Computed values

According to DFT-PBE, NaInO₂ (R3̄m) has a calculated bandgap energy of 1.83 eV. Measurements on NaInO2 (R-3m) find a band gap of 3.9 eV (rhombohedral delafossite, powder, diffuse reflectance spectroscopy).